Calculated properties

- monoclinic Y₂MgPdO₆ (P2₁/c): r2SCAN meta-GGA V/N 11.4 Å3/atom
- monoclinic Tl₃LaTb₂Se₆ (C2/m): r²SCAN+rVV10 V/N 29.6 Å3/atom
- triclinic C₁₀H₁₂N₂O₂ (P-1): r²SCAN+rVV10 V/N 8.5 Å3/atom
- triclinic PoSe (P1): r²SCAN+rVV10 V/N 31.0 Å3/atom
- orthorhombic NbVS₄ (Cmm2): r²SCAN+rVV10 V/N 19.0 Å3/atom
- tetragonal Nb₈Pd (I4/mmm): r2SCAN meta-GGA V/N 17.7 Å3/atom
- monoclinic Sr₆Sn₂O (P2₁/c): r2SCAN meta-GGA V/N 32.8 Å3/atom
- La2Zn2Al3 (C2/m): r2SCAN meta-GGA V/N 22.0 Å3/atom
- cubic MgPtCuGa (F-43m): r2SCAN meta-GGA V/N 14.5 Å3/atom
- tetragonal ScAgBi₂ (P4/mmm): r2SCAN meta-GGA V/N 24.5 Å3/atom
- Ca2RhPtSn4 (Amm2): r2SCAN meta-GGA V/N 22.6 Å3/atom
- monoclinic NaTlBeCl₄ (P2₁/m): r²SCAN+rVV10 V/N 23.8 Å3/atom
- Mo2Ni8Pd (C2/m): r2SCAN meta-GGA V/N 11.8 Å3/atom
- monoclinic Pd₈SbTe₂ (C2/m): r2SCAN meta-GGA V/N 17.3 Å3/atom
- Na6CoBr6Cl2 (R-3m): r²SCAN+U+rVV10 V/N 25.3 Å3/atom
- tetragonal La₃AgIn₁₂ (P4/mmm): r2SCAN meta-GGA V/N 26.1 Å3/atom
- orthorhombic Tm₆Ni₂Ga (Immm): r2SCAN meta-GGA V/N 23.0 Å3/atom
- tetragonal Y₅Sc₄Rh₄ (I4/m): r2SCAN meta-GGA V/N 22.8 Å3/atom
- monoclinic Ba₈RhPt₂Zn (P2/m): r2SCAN meta-GGA V/N 45.1 Å3/atom
- tetragonal Sc₅Zn₃ (P4/mmm): r2SCAN meta-GGA V/N 20.2 Å3/atom
- monoclinic Mg₂Pd₃Ga₉ (C2/c): r2SCAN meta-GGA V/N 16.9 Å3/atom
- monoclinic Ag₃AlTe₃ (P2₁/c): r²SCAN+rVV10 V/N 28.7 Å3/atom
- orthorhombic Cu₂FeGeS₄ (Pmn2₁): r2SCAN meta-GGA V/N 18.5 Å3/atom [experiment: Cu2FeGeS4 (I-42m): volume 18.63 Å³/atom (diffraction)]
- Ba2AgHfS5 (Cmc21): r²SCAN+rVV10 V/N 24.9 Å3/atom